Simulation summary

formula; symmetry; system; functional; result; experimental value
L12 Ni₃Pt; #221; -; DFT (PBE); "a 3.655 angstrom; density 12.62 g/cm³; avg. NN distance r_NN 2.584 angstrom; shortest nearest-neighbor distance 2.584 angstrom"; a = 3.646 Å (295 K)
LiAg3; P63/mmc; -; DFT (PBEsol); "a 5.642 angstrom; unit-cell edge length c 4.640 angstrom"; -
lithium fluoride (LiF); -; Ag at the Li position, 1 in 16; DFT (PBEsol); "a 4.109 angstrom; mean distance between the dopant and its 6 nearest neighbours 2.280 angstrom; lattice volume change on a per-atom basis 8.271 %"; -
NaCl-type lithium bromide; -; Te at the Br position, 1 in 16; DFT (PBEsol); "a 5.445 angstrom; mean distance between the dopant and its 6 nearest neighbours 2.826 angstrom; lattice volume change on a per-atom basis 1.942 %"; -